{"formula": "GaIn₅Se₄S₂", "sg": "Cm, #8", "xc": "PBE+D3(BJ)", "a-axis length [Å]": 16.58, "cell length b [Å]": 3.937, "c-axis length [Å]": 12.20, "calculated density [g/cm3]": 5.148, "average nearest-neighbor distance [Å]": 2.550, "angle β between the conventional lattice vectors a and c [degrees]": 123.9}
{"formula": "Zn2Mn3O8", "sg": "P63mc", "xc": "PBE", "a-axis length [Å]": 5.801, "c-axis length [Å]": 9.404}
{"formula": "Fe₂KAs₂", "sg": "I4/mmm, #139", "case": "Pt_{Fe}, 1 of 10 replaced", "xc": "PBEsol", "a-axis length [Å]": 3.772, "c-axis length [Å]": 13.58, "doped-site bond distance d_avg, averaged over the 8 nearest neighbours [Å]": 2.565, "lattice volume change on a per-atom basis [%]": 2.353}
{"formula": "Li2HOI", "sg": "Pnma", "xc": "PBEsol", "a-axis length [Å]": 10.41, "cell length b [Å]": 5.556, "c-axis length [Å]": 6.475, "calculated density [g/cm3]": 2.800, "average nearest-neighbor distance [Å]": 1.679, "shortest interatomic distance d_min [Å]": 0.983, "experiment": "a = 10.339, b = 5.567, c = 6.643 Å (diffraction, on the paper's own axes)"}
{"formula": "Sn₂Cu₂La", "sg": "P4/nmm, #129", "xc": "PBEsol", "a-axis length [Å]": 4.451, "c-axis length [Å]": 10.53, "calculated density [g/cm3]": 8.018, "average nearest-neighbor distance [Å]": 2.728, "shortest interatomic distance d_min [Å]": 2.523, "experiment": "a = 4.464, c = 10.509 Å (diffraction)"}
{"formula": "CuAl3", "sg": "C2/m", "case": "Ga substituting for Al (next to 8 Al and 4 Cu), 1 in 27", "xc": "PBEsol", "a-axis length [Å]": 8.983, "cell length b [Å]": 2.801, "c-axis length [Å]": 4.776, "doped-site bond distance d_avg, averaged over the 12 nearest neighbours [Å]": 2.788, "lattice volume change on a per-atom basis [%]": 0.052}
{"formula": "Nb", "sg": "Im-3m", "case": "V substituting for Nb, 1 in 32", "xc": "PBE", "a-axis length [Å]": 3.300, "doped-site bond distance d_avg, averaged over the 8 nearest neighbours [Å]": 2.818, "lattice volume change on a per-atom basis [%]": -0.740}
{"formula": "Cd₂AsP₃", "sg": "C2, #5", "xc": "PBEsol", "a-axis length [Å]": 9.021, "cell length b [Å]": 7.589, "c-axis length [Å]": 4.487}